DFT results

| Compound | Symmetry | Case | Functional | Remark | Result | experimental value |
|---|---|---|---|---|---|---|
| Cu$_{3}$BiS$_{4}$ | I$\bar{4}$2m | - | PBEsol | - | density of states within about 0.2 eV of the Fermi energy 0.615 states/eV per atom | - |
| TiV$_{2}$C$_{2}$ | Immm | - | HSE06 | - | density of states within about 0.2 eV of the Fermi energy 0.250 states/eV per atom | - |
| PtCo$_{2}$ | Fd$\bar{3}$m | parallel magnetic moments | PBEsol+SOC | - | density of states within about 0.2 eV of the Fermi energy 1.410 states/eV per atom; largest single-site spin moment (m$_{max}$) 1.737 Bohr magnetons; maximum magnitude of the site-projected orbital moment 0.102 Bohr magnetons | - |
| ordered PbSi$_{0.25}$Ge$_{0.75}$ | R3m | - | HSE06 | - | density of states within about 0.2 eV of the Fermi energy 0.284 states/eV per atom | - |
| TaRhPtZn | I-4m2 | - | LDA+SOC | - | density of states within about 0.2 eV of the Fermi energy 0.374 states/eV per atom; mean Fermi velocity ⟨v$_{F}$⟩ 3.027 10⁵ m/s | - |
| Au$_{2}$AgCu$_{2}$Ga$_{2}$ | C2/m | - | LDA | - | density of states within about 0.2 eV of the Fermi energy 0.257 states/eV per atom | - |
| Ge$_{4}$SiC | P3m1 | - | HSE06 | - | density of states within about 0.2 eV of the Fermi energy 0.063 states/eV per atom | - |
| ordered Hf$_{0.5}$Ti$_{0.5}$MoN | Pm | applied [001]–[010] shear of +2.25% | PBEsol | - | density of states within about 0.2 eV of the Fermi energy 0.447 states/eV per atom; strain energy 3.290 meV atom⁻¹; shearing stress (τ) 3.742 GPa | - |
| Mn$_{6}$CN$_{2}$ | P$\bar{3}$1m | - | PBEsol | - | density of states within about 0.2 eV of the Fermi energy 0.802 states/eV per atom; spin polarization around the Fermi energy 11.07 %; largest single-site spin moment (m$_{max}$) 1.828 Bohr magnetons; magnetocrystalline anisotropy energy (positive for an easy axis) 0.054 meV atom⁻¹; MAE density (easy axis if positive) 0.929 MJ/m³; element-resolved orbital moment for the most magnetic element 0.011 Bohr magnetons | - |
| Ba2SrAlO | P4/mmm | on the lattice of Ba2SrInO | r2SCAN | - | density of states within about 0.2 eV of the Fermi energy 0.722 states/eV per atom; polycrystalline shear modulus in the Voigt-Reuss-Hill approximation 20.70 GPa; Young's modulus E in the Hill approximation 51.51 GPa; second-order elastic constant C$_{11}$ 55.50 GPa; second-order elastic constant C$_{12}$ 13.50 GPa; second-order elastic constant C$_{13}$ 27.14 GPa | - |
| Sc$_{5}$RhPd$_{4}$ | P4/mmm | - | OFR2 | - | density of states within about 0.2 eV of the Fermi energy 0.597 states/eV per atom | - |
| Ta5Cr4 | I4/mmm | - | PBEsol | - | density of states within about 0.2 eV of the Fermi energy 0.856 states/eV per atom | - |
| YNi$_{2}$B$_{2}$C | I4/mmm | applied [001]–[100] shear of +3% | LDA | - | density of states within about 0.2 eV of the Fermi energy 0.455 states/eV per atom; strain energy 1.935 meV atom⁻¹; shearing stress (τ) 2.010 GPa | - |
| WMnFeAl | F-43m | - | LDA | - | density of states within about 0.2 eV of the Fermi energy 0.265 states/eV per atom; mean Fermi velocity ⟨v$_{F}$⟩ 2.221 10⁵ m/s | - |
| B11 TiCu | - | applied [001]–[100] shear of +2.25% | PBEsol | - | density of states within about 0.2 eV of the Fermi energy 0.602 states/eV per atom; mean Fermi velocity ⟨v$_{F}$⟩ 3.886 10⁵ m/s; strain energy 2.126 meV atom⁻¹; shearing stress (τ) 2.168 GPa | - |
| CrNi6Sb | P4/mmm | - | r2SCAN | doubtful: the cells may be in different spin or electronic states, so their differences needn't come from the stated change | density of states within about 0.2 eV of the Fermi energy 0.970 states/eV per atom; spin polarization around the Fermi energy 36.42 %; largest single-site spin moment (m$_{max}$) 2.731 Bohr magnetons | - |
| Y$_{2}$Au$_{5}$P$_{2}$ | P4/mmm | - | LDA | - | density of states within about 0.2 eV of the Fermi energy 0.464 states/eV per atom | - |
| ZrCoGe$_{2}$ | P4/nmm | - | r2SCAN | - | density of states within about 0.2 eV of the Fermi energy 0.458 states/eV per atom | - |
| Sr$_{3}$Zn$_{4}$Si$_{2}$ | C2/m | +2.25% biaxial (001) strain at constant perpendicular cell length | PBEsol | - | density of states within about 0.2 eV of the Fermi energy 0.440 states/eV per atom; strain energy 8.504 meV atom⁻¹; average of the two in-plane principal stresses (tension taken as positive) 2.622 GPa | - |
| ZrMoWN$_{3}$ | Imm2 | - | AM05 | - | density of states within about 0.2 eV of the Fermi energy 0.494 states/eV per atom | - |
| TaNbPd$_{3}$ | P4mm | - | r2SCAN | - | density of states within about 0.2 eV of the Fermi energy 0.608 states/eV per atom | - |
| PtCu3 | Pm-3m | +3% uniaxial strain along [110], other dimensions held | PBEsol | - | density of states within about 0.2 eV of the Fermi energy 0.457 states/eV per atom; strain energy 8.851 meV atom⁻¹; uniaxial normal stress (compression negative) 7.589 GPa | - |
| Rh$_{4}$CuAl$_{5}$ | P4/mmm | +2.4% biaxial (001) strain at constant perpendicular cell length | PBEsol | doubtful | density of states within about 0.2 eV of the Fermi energy 0.318 states/eV per atom | - |
| CsCl-type RhFe | - | using the RhGa cell parameters | rSCAN | - | density of states within about 0.2 eV of the Fermi energy 0.882 states/eV per atom; mean Fermi velocity ⟨v$_{F}$⟩ 3.156 10⁵ m/s; spin polarization around the Fermi energy -82.72 %; largest single-site spin moment (m$_{max}$) 3.378 Bohr magnetons | unstrained RhFe (CsCl structure, Pm-3m): ordered moment = 3 μB (for Fe, neutron scattering) |
| Ti$_{5}$Nb | Amm2 | -3% [001] uniaxial strain | PBEsol | - | density of states within about 0.2 eV of the Fermi energy 1.468 states/eV per atom; strain energy 5.315 meV atom⁻¹; uniaxial normal stress (compression negative) -2.741 GPa | - |
| Sc$_{3}$Cu$_{4}$ | I4/mmm | +1.6% biaxial (001) strain at constant perpendicular cell length | PBEsol | - | density of states within about 0.2 eV of the Fermi energy 0.752 states/eV per atom; spin polarization around the Fermi energy 35.66 %; largest single-site spin moment (m$_{max}$) 0.178 Bohr magnetons; strain energy 5.270 meV atom⁻¹; average of the two in-plane principal stresses (tension taken as positive) 3.132 GPa | - |
| L12 VRh$_{3}$ | - | (111) plane strained biaxially by +0.8% | M06-SX | - | density of states within about 0.2 eV of the Fermi energy 0.309 states/eV per atom; mean Fermi velocity ⟨v$_{F}$⟩ 8.886 10⁵ m/s | - |
| Sn$_{2}$Ge | Fm$\bar{3}$m | - | r2SCAN | - | density of states within about 0.2 eV of the Fermi energy 0.409 states/eV per atom; mean Fermi velocity ⟨v$_{F}$⟩ 9.901 10⁵ m/s; second-order elastic constant C$_{11}$ 48.47 GPa; second-order elastic constant C$_{12}$ 46.66 GPa; second-order elastic constant C$_{44}$ -4.93 GPa | - |
| ordered TaZr$_{0.5}$Ti$_{0.5}$Si$_{2}$ | Pm | - | PBEsol | - | density of states within about 0.2 eV of the Fermi energy 0.477 states/eV per atom | - |
| NbWMoSe$_{6}$ | Cm | -3% biaxial (010) strain at constant perpendicular cell length | HSE12 | - | density of states within about 0.2 eV of the Fermi energy 0.296 states/eV per atom | - |
| Ni$_{2}$CuIn$_{2}$ | P$\bar{3}$m1 | +3% biaxial (0001) strain at constant perpendicular cell length | PBEsol | - | density of states within about 0.2 eV of the Fermi energy 0.601 states/eV per atom; strain energy 21.44 meV atom⁻¹; average of the two in-plane principal stresses (tension taken as positive) 7.090 GPa | - |
| ScSbS | P4/nmm | +4.5% [001] uniaxial strain | PBEsol | - | density of states within about 0.2 eV of the Fermi energy 0.135 states/eV per atom; strain energy 16.26 meV atom⁻¹; uniaxial normal stress (compression negative) 5.192 GPa | - |